Formula	Space group	Case	Method	Remark	Result	experimental value
Mo4S7Te	Cm	neutral Te-on-S antisite (site 5 of 7), 24-atom cell, from the pure elements	optB88-vdW	doubtful: it includes the strain energy of another functional's geometry	formation energy 1.39 eV	-
TiZnGa	-	(11-20) slab, thickness ~8 Å, Al replacing the outermost Ga atoms	r²SCAN	-	WF 4.60 eV	-
Ta3B2	-	(101) slab, thickness ~9 Å, Hf replacing the outermost Ta atoms	HISS	-	density of electronic states g(E) within roughly 0.2 eV on either side of the Fermi level 0.328 states/eV per atom	-
ordered In0.2Ga0.2Al0.6P	Cm, monoclinic	neutral interstitial In, calculated in a cell of 30 atoms	LDA	-	calculated energy gap between occupied and unoccupied states 0.000 eV	-
Au2Al	Cmc2_1, orthorhombic	(010) surface, thickness t = 8.8 Å	GAM	-	WF 4.53 eV	-
Ga5AlP5As	P1, triclinic	N incorporated on the P sublattice (site 4 of 5), 1 in every 10 substituted	r²SCAN	-	calculated energy gap between occupied and unoccupied states 0.144 eV	-
Nb2MoCo	Fm-3m, cubic	(110) surface, thickness t = 8.8 Å	optPBE-vdW	-	calculated bandgap 0.00 eV	-
Cs2BiF6	P-3m1, trigonal	-	PET-MAD-S 1.6 (machine-learned potential)	-	elastic modulus C44 15.24 GPa; isotropic Poisson ratio (VRH) 0.264; longitudinal acoustic velocity (polycrystalline average) 2.710 km/s; polycrystalline transverse sound velocity 1.534 km/s; Debye temperature from elastic constants 185.8 K	-
Li2NbF6	P-31m	(10-10) surface, 12.8 Å film	PBEsol	-	WF 2.85 eV	-
MgPt2Al	I4/mmm	(100) surface, 4.1 Å film	vdW-DF3-opt2	doubtful	density of electronic states g(E) within roughly 0.2 eV on either side of the Fermi level 0.487 states/eV per atom	-
Ti2Nb5Mo	I4/mmm, tetragonal	Hf incorporated on the Nb sublattice (14-fold site), 1 in every 20 substituted	PBEsol	-	energy of substitution 0.15 eV	-
double perovskite La2ZnPtO6	-	(010) surface, thickness t = 8.6 Å	HISS	doubtful: it includes the strain energy of another functional's geometry	surface energy 1.55 J/m2	-
Ti3Al	Pm-3n, cubic	Hg incorporated on the Al sublattice, 1 in every 8 substituted	HSE06	doubtful: it includes the strain energy of another functional's geometry	energy of substitution 0.21 eV	-
Mg2Sc3Hf	P4/mmm, tetragonal	-	PET-MAD-S 1.6 (machine-learned potential)	-	cell volume per atom 23.6 Å³/atom	-
ZrMoN2	P-6m2, hexagonal	-	rVV10	-	density of electronic states g(E) within roughly 0.4 eV on either side of the Fermi level 0.428 states/eV per atom	-
SrMnSb2	P4/nmm, tetragonal	-	BLYP	not the ground state	density of electronic states g(E) within roughly 0.2 eV on either side of the Fermi level 0.690 states/eV per atom; spin polarization near the Fermi level -5.95 %; maximum local spin moment 3.522 μB	SrMnSb2 (orthorhombic Pnma): ordered moment = 3.8 μB (for Mn, neutron diffraction)
Ruddlesden–Popper Sr3Ti2O7	I4/mmm, tetragonal	Sc incorporated on the Ti sublattice, 1 in every 8 substituted	PBEsol	doubtful: the moment doesn't fit the electron count, so bands are partly filled on this k-mesh	net magnetic moment of the simulation cell (spin only) 0.756 μB; maximum local spin moment 0.072 μB	-
TbH2O2Cl	P2_1/m, monoclinic	-	HLE17	not the ground state	calculated bandgap 0.34 eV	-
Ba3Mg2Cu2Sb4	P-3m1	neutral Ba vacancy (9-fold site), 44-atom cell	B3LYP	doubtful: the run may have ended in a false, metastable or unconverged electronic or spin state	net magnetic moment of the simulation cell (spin only) 0.000 μB; maximum local spin moment 0.042 μB	-
HfNb4WC4	P-1	-	PBEsol	-	density of electronic states g(E) within roughly 0.4 eV on either side of the Fermi level 0.420 states/eV per atom	-
CrAl4	I4/m	-	HISS	-	density of electronic states g(E) within roughly 0.2 eV on either side of the Fermi level 0.196 states/eV per atom; spin polarization near the Fermi level -11.27 %; maximum local spin moment 1.080 μB	-
AgInSe2	R-3m	Sc substituting for Ag, 14.3% Sc	HSE06	-	density of electronic states g(E) within roughly 0.4 eV on either side of the Fermi level 0.129 states/eV per atom	-
Rb2AuBi	Cmcm, orthorhombic	Pt incorporated on the Au sublattice, 1 in every 8 substituted	BEEF-vdW	doubtful: it includes the strain energy of another functional's geometry	energy of substitution 0.78 eV	-
MgCu3Zn2	P63/mmc	(10-10) surface, 10.8 Å film	r²SCAN+D4	-	WF 4.29 eV	-
In2HfCl2Br4	C2/m	(110) surface, 11.7 Å film	HISS	-	conduction band minimum below the vacuum level 3.28 eV	-
orthorhombic RuB2	-	(110) surface, thickness t = 4.9 Å	SevenNet-0 (machine-learned potential)	-	surface energy 1.60 J/m2	-
InBr	Cmcm, orthorhombic	neutral Br vacancy defect, calculated in a cell of 24 atoms	PBEsol	-	average outward relaxation of the first-neighbor shell around the defect -0.186 Å; maximum host-atom displacement 0.670 Å	-
KRb3Ge2I8	Amm2	-	evGW0@r²SCAN	-	calculated bandgap 1.34 eV	-
MgRh2Ni	I-4m2, tetragonal	-	HISS	-	density of electronic states g(E) within roughly 0.4 eV on either side of the Fermi level 0.465 states/eV per atom	-
La2PtAl	R3m, rhombohedral	-	r²SCAN	-	cell volume per atom 25.6 Å³/atom	-
NbV2Sn2S10	P-3m1, trigonal	Sb incorporated on the Sn sublattice, 1 in every 6 substituted	HSE06+D3(BJ)	-	density of electronic states g(E) within roughly 0.4 eV on either side of the Fermi level 0.255 states/eV per atom; spin polarization near the Fermi level 51.50 %; net magnetic moment of the simulation cell (spin only) 7.559 μB; maximum local spin moment 1.185 μB	-
MgMnCu2S4	I-42m, tetragonal	(100) surface, thickness t = 8.0 Å	HSE06	-	ionization potential 5.31 eV	-